First-principles data

At the r2SCAN+U level, Mn8 O29 Sr16 [P1] shows an enthalpy of formation of -2.77 eV/atom. According to r2SCAN, F6 Ti1 Zn1 [R-3] has an enthalpy of formation of -3.30 eV/atom. According to r2SCAN+rVV10, Mo1 N4 Sc3 [I-43m] has an enthalpy of formation of -1.88 eV/atom. At the PBEsol level, Ca1 Cu4 Si4 Y1 [P4/mmm] shows an enthalpy of formation of -0.56 eV/atom. According to r2SCAN+rVV10, As1 Se2 Si1 Zr2 [P-4m2] has an enthalpy of formation of -1.23 eV/atom. As measured, TiSi (Pnma) has a formation enthalpy of -143 kJ/mol (mass spectrometry). According to r2SCAN+rVV10, FeB-type TiSi has an enthalpy of formation of -0.82 eV/atom. At the r2SCAN level, Li3SbO4 [P2/c] shows an enthalpy of formation of -2.02 eV/atom. At the B3LYP level, Bi15 Ga1 La16 O48 [R3] shows an enthalpy of formation of -2.44 eV/atom.